Within BEEF-vdW, NiAs-type magnesium selenide is found to have an average volume per atom of 21.2 Å^3/atom.
Within DFT (r2SCAN), monoclinic YNbO4 (yttrium niobate) in P2/c, no. 13 is found to have an average volume per atom of 12.2 Å^3/atom. In experiments on YNbO4 (C2/c), the volume is 12.36 Å³/atom (diffraction).
Within SevenNet-0 (machine-learned potential), BaPdNiZn in R3m is found to have an average volume per atom of 22.9 Å^3/atom.
monoclinic AlNa2BS4 in C2, no. 5 was studied in MACE-MPA-0 (machine-learned potential), where its average volume per atom equals 19.8 Å^3/atom.
Within DFT (r2SCAN), HfRhPdSn in F-43m is found to have an average volume per atom of 17.2 Å^3/atom.
rhombohedral RuLa2Si in R3m, no. 160 was studied in PET-MAD-S 1.6 (machine-learned potential), where its average volume per atom equals 29.5 Å^3/atom.
Within DFT-PBEsol, AgInTe2 in Pna21 is found to have an average volume per atom of 33.0 Å^3/atom. Experimentally, AgInTe2 (I-42d) has a volume of 33.02 Å³/atom (diffraction).
Within DFT (r2SCAN), tetragonal ordered PdIn0.75Al0.25 in P4/mmm, no. 123 is found to have an average volume per atom of 16.6 Å^3/atom.
Within PET-OMat-S (machine-learned potential), monoclinic Zr5HfP2As2 in Cm, no. 8 is found to have an average volume per atom of 20.2 Å^3/atom.
monoclinic ZnAg2Si2 in C2/m, no. 12 was studied in HSE12, where its average volume per atom equals 18.1 Å^3/atom.
Within hybrid DFT (HSE06), monoclinic CrSc2F8 in C2/m, no. 12 is found to have an average volume per atom of 12.9 Å^3/atom.
Within MACE-MPA-0 (machine-learned potential), orthorhombic RhIr3Ru2Zr2 in Fmmm, no. 69 is found to have an average volume per atom of 15.8 Å^3/atom.